Task: estimate the DFT (PBEsol) result for rock-salt PbTe (biaxially strained by +2.25% in the (001) plane).
Answer: energy relative to the unstrained cell 12.53 meV/atom and mean in-plane stress, positive in tension 2.512 GPa

Q: What does optB88-vdW give for wurtzite AlN (P63mc)?
A: The volume is 10.7 Å³ per atom.
In experiments on it, the volume is 10.43 Å³/atom (diffraction).

Q: What does HSE06@PBE give for zinc-blende BeSe (F-43m) (-1.5% axial strain in the [111] direction)?
A: The computed smallest direct gap is 5.377 eV.
In the lab, unstrained BeSe (zincblende, F-43m) shows a smallest direct gap of 5.5 eV (direct gap at zone centre).

Task: estimate the r2SCAN+D3(BJ) result for tin oxide (SnO2) (I-42d) (remark: doubtful: it includes the strain energy of another functional's geometry).
Answer: energy of formation -1.44 eV per atom
When SnO2 (tetragonal, P42/mnm) is measured, the formation enthalpy is -577.6 kJ/mol, or -1.995 eV/atom (298.15 K).

Q: What does DFT (PBEsol) give for ordered Na1.25Li0.75Te (P-43m)?
A: The computed band gap is 2.29 eV.

Q: What does PET-OMAD-S (machine-learned potential) give for rock-salt RbBr (Fm-3m) (under 3 GPa) (remark: without LO-TO splitting)?
A: The top optical phonon is 119 cm⁻¹.
Experimentally, RbBr (Fm-3m) has a highest zone-centre phonon of 88 cm⁻¹ (film, far-infrared transmission).

Q: What does revPBE+D3(BJ) give for rock-salt CaSe (under 1.5 GPa)?
A: The mean electron mass is 0.35 electron masses.

Q: What does PET-MAD-S 1.6 (machine-learned potential) give for ordered Ti0.5Zr0.5C (I41/amd)?
A: The lowest optical phonon at the zone centre (negative if imaginary) is 201.5 cm⁻¹.

Task: estimate the DFT (r2SCAN) result for tantalum niobium germanide (TaNbGe) (P3m1).
Answer: resistivity at 300 K 24.9 μΩ cm

Q: What does DFT (PBEsol) give for the V-Al compound VAl3 (I4/mmm) (in the unit cell of AgAl3)?
A: The mean Fermi velocity is 2.008 10⁵ m/s.

Task: estimate the PET-OMat-S (machine-learned potential) result for δ-TiN.
Answer: energy of formation -1.78 eV per atom
As measured, TiN (Fm-3m) has a formation enthalpy of -337.86 kJ/mol (298 K).

Task: estimate the PET-OMAD-S (machine-learned potential) result for magnesium nickel arsenide (MgNiAs) (F-43m).
Answer: volume 15.7 Å³ per atom

Task: estimate the DFT (PBE) result for AlBNP (P3m1) (-0.5% axial strain in the [11-20] direction).
Answer: computed smallest direct gap 1.279 eV

Q: What does DFT (PBEsol) give for NiAgAl (I4mm)?
A: The resistivity at 300 K is 7.6 μΩ cm.

Task: estimate the PET-OMAD-S (machine-learned potential) result for ordered ZnSe0.25Te0.75 (P-4m2).
Answer: elastic constant C44 32.06 GPa, Poisson's ratio (Hill average) 0.298, longitudinal speed of sound in a polycrystal 3.820 km/s, transverse speed of sound in a polycrystal 2.047 km/s and elastic Debye temperature 228.2 K

Task: estimate the GFN1-xTB (tight binding) result for zinc-blende BP (F-43m) (-1% axial strain in the [111] direction).
Answer: energy relative to the unstrained cell 1.353 meV/atom and uniaxial stress, positive in tension -3.665 GPa

Task: estimate the MACE-MPA-0 (machine-learned potential) result for GaBAsSb (R3m) (+2.4% biaxial strain in the (0001) plane).
Answer: lowest optical phonon at the zone centre (negative if imaginary) 71.72 cm⁻¹

Q: What does DFT (PBEsol) give for molybdenum hafnium carbide (MoHfC2) (P-3m1) (in the unit cell of MoVC2)?
A: The density of states within about 0.2 eV of the Fermi level is 0.646 states/eV per atom and the mean Fermi velocity is 3.239 10⁵ m/s.

Q: What does DFT (PBEsol) give for nickel boride (NiB) (Cmcm) (biaxially strained by +3% in the (001) plane)?
A: The lowest optical phonon at the zone centre (negative if imaginary) is 196.2 cm⁻¹, the electron-phonon coupling constant λ is 0.243 and the electrons' mean free path at 300 K is 10.54 nm.

Task: estimate the PW91 result for rock-salt ScN (Fm-3m) (+1.6% axial strain in the [110] direction).
Answer: volume 11.6 Å³ per atom
In the lab, unstrained ScN (Fm-3m) shows a volume of 10.94 Å³/atom (diffraction).

Q: What does DFT (PBEsol) give for BaCO3 (R3m) (+3% uniaxial strain along [0001])?
A: The volume is 15.0 Å³ per atom.
In experiments on unstrained BaCO3 (Pnma), the volume is 15.22 Å³/atom (diffraction).

Q: What does PET-MAD-S 1.6 (machine-learned potential) give for zinc-blende AlSb (biaxially strained by +3% in the (110) plane, cell otherwise fixed)?
A: The energy relative to the unstrained cell is 19.57 meV/atom and the mean in-plane stress, positive in tension is 3.343 GPa.

Task: estimate the DFT (PBEsol) result for ordered Zr0.75Ti0.25N (Pm-3m).
Answer: volume 11.3 Å³ per atom

Task: estimate the GW (G₀W₀@PBE) result for potassium telluride (K2Te) (Fm-3m).
Answer: computed smallest direct gap 3.656 eV

Q: What does DFT (r2SCAN) give for ordered W0.5Mo0.5 (P4/nmm)?
A: The density of states within about 0.2 eV of the Fermi level is 0.460 states/eV per atom and the mean Fermi velocity is 5.561 10⁵ m/s.

Task: estimate the PET-MAD-S 1.6+D3(BJ) (machine-learned potential) result for 6H-SiC (initial space group P63mc).
Answer: volume 10.2 Å³ per atom
As measured, it has a volume of 10.36 Å³/atom (6-layer polytype, diffraction).

Task: estimate the WC result for zirconium tungsten carbide (ZrWC) (P3m1).
Answer: computed band gap 0.00 eV

Q: What does PET-OMat-S (machine-learned potential) give for purple plague (AuAl2) (Fm-3m) (+1.6% biaxial strain in the (110) plane)?
A: The lowest optical phonon at the zone centre (negative if imaginary) is 197.7 cm⁻¹.

Q: What does DFT (PBE) give for zirconium tungsten titanium carbide (ZrWTi2C4) (I-4m2)?
A: The density of states within about 0.2 eV of the Fermi level is 0.317 states/eV per atom.

Task: estimate the DFT (PBEsol) result for Pd (Fm-3m).
Answer: volume 14.5 Å³ per atom
Experimentally, it has a volume of 14.75 Å³/atom (diffraction).

Q: What does revPBE give for zinc-blende ZnSe?
A: The computed band gap is 1.50 eV.
In the lab, ZnSe (F-43m) shows a band gap of 2.82 eV (zincblende, 0 K).

Q: What does SevenNet-l3i5 (machine-learned potential) give for sodium gold antimonide (NaAu2Sb) (Fm-3m)?
A: The longitudinal speed of sound in a polycrystal is 2.459 km/s, the transverse speed of sound in a polycrystal is 0.576 km/s and the elastic Debye temperature is 70.95 K.